Simulation summary

formula; symmetry; method; result; experimental value
Zn₆SeTe₅; P3m1; PBEsol; "theoretical largest gap near EF 0.680 eV; theoretical energy separation between the highest filled and lowest empty states 0.680 eV"; -
ordered GaTe₀.₅Se₀.₅; P6₃mc; HSE06@PBE; theoretical energy gap 1.06 eV; GaTe0.5Se0.5 (alloy, monoclinic, C2/m): band gap 1.8 eV (nanostructure, photoluminescence)